Within DFT-PBEsol, MgZn₂Se₃ (I4̄m2, No. 119) (remark: without LO-TO splitting) is found to have a maximum zone-center phonon frequency (no LO-TO splitting) of 321 cm-1.

Experiment gives SiC (phase not stated) a bulk modulus of 224 GPa. SiC (Imm2) was studied in DFT-PBEsol, where its bulk modulus B equals 191 GPa.

In the lab, SrSe (Fm-3m) at ambient pressure shows a density of 4.54 g/cm³. In the lab, SrSe (cF8, Fm-3m) at ambient pressure shows a = 6.23 Å. Within DFT-PBEsol, rock-salt SrSe (Fm-3m) (at 4 GPa) is found to have a lattice parameter a of 6.051 Å, a ρ of 4.994 g/cc, a mean nearest-neighbour distance of 3.026 Å, a min. Se–1NN distance of 3.026 Å, a maximum first-shell Se–neighbour separation r_max of 3.026 Å and a relative volume variation of -7.205 %.

ZrTiSi (R3m, No. 160) was studied in DFT-PBEsol, where its lowest q = 0 optical phonon frequency ν_opt (minus sign if imaginary) equals 211.6 cm-1.

BN (P6̄m2, No. 187) (-3% (0001) biaxial strain) was studied in non-SCC DFTB+LJ (tight binding) (remark: doubtful), where its average electron effective mass equals 0.70 m₀.

SrCd₂Si₂ (I4/mmm, No. 139) was studied in DFT (LDA), where its volume per atom equals 21.1 Å^3/atom.

AlBN₂ (R3m, No. 160) was studied in MS2, where its average electron effective mass equals 0.41 m₀.

Within DFT-PBE, NiAgCu₂ (I4/mmm, No. 139) is found to have a volume per atom of 13.1 Å^3/atom.

tetragonal rutile SnO₂ (+0.75% (001) biaxial strain) was studied in TPSS, where its mh* (harmonic average over directions) equals 1.424 m₀, its strain energy Es equals 1.109 meV atom⁻¹ and its average in-plane stress (σxx + σyy)/2 (tensile > 0) equals 2.118 GPa.

Within DFT-PBEsol, Na₂Te (Fm3̄m, No. 225) (-1.6% (001) biaxial strain) is found to have a calculated Eg of 2.05 eV.

Within BLYP, ordered Ga₀.₅Al₀.₅Sb (P4̄m2, No. 115) is found to have a mh* (harmonic average over directions) of 0.088 m₀.

As measured, SnSSe (alloy, P-3m1) has a band gap of 1.59 eV (nanostructure, diffuse reflectance). Within r2SCAN+D3(BJ), Janus SnSSe (+1% (0001) biaxial strain) is found to have a calculated Eg of 1.22 eV.

CaAlSiH (P3m1, No. 156) was studied in DFT-PBEsol, where its bulk modulus B equals 56 GPa.

tetragonal Cr₂B was studied in PET-OMAD-S (machine-learned potential), where its bulk modulus B equals 267 GPa.

Within DFT (LDA), CoSn (Pm3̄m, No. 221) is found to have a N(E) within ~0.2 eV of EF of 1.072 states/eV per atom, a spin polarization near the Fermi level of -43.88 %, a largest on-site spin moment of 0.370 Bohr magnetons, a free-carrier plasma energy averaged over all directions of 4.773 eV and a direction-averaged ρλ of 8.468 10⁻¹⁶ Ω m².

When ScCuS2 (P3m1) is measured, the band gap is 2.05 eV (powder, diffuse reflection spectroscopy). Within DFT-PBEsol, ScCuS₂ (P3m1, No. 156) is found to have a calculated Eg of 0.76 eV.

InB₃N₄ (P4̄3m, No. 215) was studied in GW (G0W0 from PBE), where its calculated direct band gap equals 4.576 eV.

InAl₃P₂As₂ (P4̄m2, No. 115) was studied in PBE+D3(BJ), where its mh* (harmonic average over directions) equals 0.263 m₀.

Within PET-OMat-S (machine-learned potential), ReC₂ (P6₃/mmc, No. 194) is found to have a volume per atom of 9.5 Å^3/atom.

Within DFT-PBEsol, TiMoN₂ (P6̄m2, No. 187) is found to have a formation energy per atom of -1.21 eV/atom.

Within GFN1-xTB (tight binding), TiN (+1% biaxial strain in (110), no Poisson relaxation) is found to have a strain energy Es of 3.685 meV atom⁻¹ and an average in-plane stress (σxx + σyy)/2 (tensile > 0) of 5.146 GPa.

GaB₂P₃ (P3m1, No. 156) was studied in DFT (LDA) (remark: without LO-TO splitting), where its maximum zone-center phonon frequency (no LO-TO splitting) equals 761 cm-1.

As measured, C (Fd-3m) at ambient pressure has a volume of 5.67 Å³/atom (303 K, diffraction). Within PET-OMAD-S (machine-learned potential), C (Fd3̄m, No. 227) (external pressure of 5 GPa) is found to have a volume per atom of 5.5 Å^3/atom.

ordered K₀.₇₅Na₀.₂₅Cl (Pm3̄m, No. 221) was studied in LAK, where its calculated Eg equals 5.57 eV.